Computed values

| Compound | Space group | System | lab value | Theory | Remark | Electron affinity [eV] |
|---|---|---|---|---|---|---|
| InAl3N4 | Cm | (010) surface, 4.8 Å film | - | LDA | - | 4.40 |
| In$_{6}$Te$_{2}$SSe$_{3}$ | - | freestanding sheet | - | revPBE | doubtful | 4.24 |
| MoSTe | R3m | freestanding sheet, 2L | - | LDA | doubtful | 5.94 |
| MgZn4O5 | C2/m | (100) surface, 13.0 Å film | Zn0.8Mg0.2O (P63mc): electron affinity = 3.7 eV (film, UPS and UV-vis Tauc gap) | r2SCAN+D4 | - | 4.74 |
| Ga4Se3S | - | neutral Se-on-Ga antisite (site 4 of 4) in a sheet, 32-atom cell | - | r²SCAN | doubtful | 5.32 |
| KI | Pm-3m | (110) surface, 9.2 Å film | KI (Fm-3m): electron affinity = 1.1 eV | PBE | - | 2.01 |
| t-ZrO$_{2}$(100) slab | - | 7.2 Å thin film | ZrO2 (phase not stated): electron affinity = 2.4 eV | revTPSS | - | 2.24 |
| Pb3SnTeSSe2 | - | ultrathin sheet | - | PBE | doubtful | 3.11 |
| Sb$_{4}$Se$_{3}$S$_{3}$ | - | freestanding sheet | - | LDA | doubtful | 4.63 |
| 1T-HfSe$_{2}$ | P-3m1 | freestanding sheet, 3L | - | PBE+D3(BJ) | - | 5.06 |
| wurtzite InN | P63mc | (10-10) surface, 12.2 Å film | InN (P63mc): electron affinity = 5.8 eV (approximate) | LDA | - | 5.17 |
| rock-salt YN(001) slab | - | 9.8 Å thin film | - | PBE | - | 2.88 |
| chalcopyrite CuInSe$_{2}$(110) slab | - | 12.2 Å thin film | CuInSe2 (chalcopyrite, I-42d): electron affinity = 4.58 eV (300 K) | LDA | - | 4.70 |
| LiBiO$_{3}$(11-20) slab | R-3c | 10.8 Å thin film | - | PBE+D3(BJ) | - | 6.94 |
| HfO$_{2}$ | - | (001) slab, thickness ≈ 8 Å, Se substituted for the outermost O | - | PBEsol | - | 4.87 |
| GeSiO$_{4}$(010) slab | Cmmm | 9.3 Å thin film | - | PBEsol | - | 5.92 |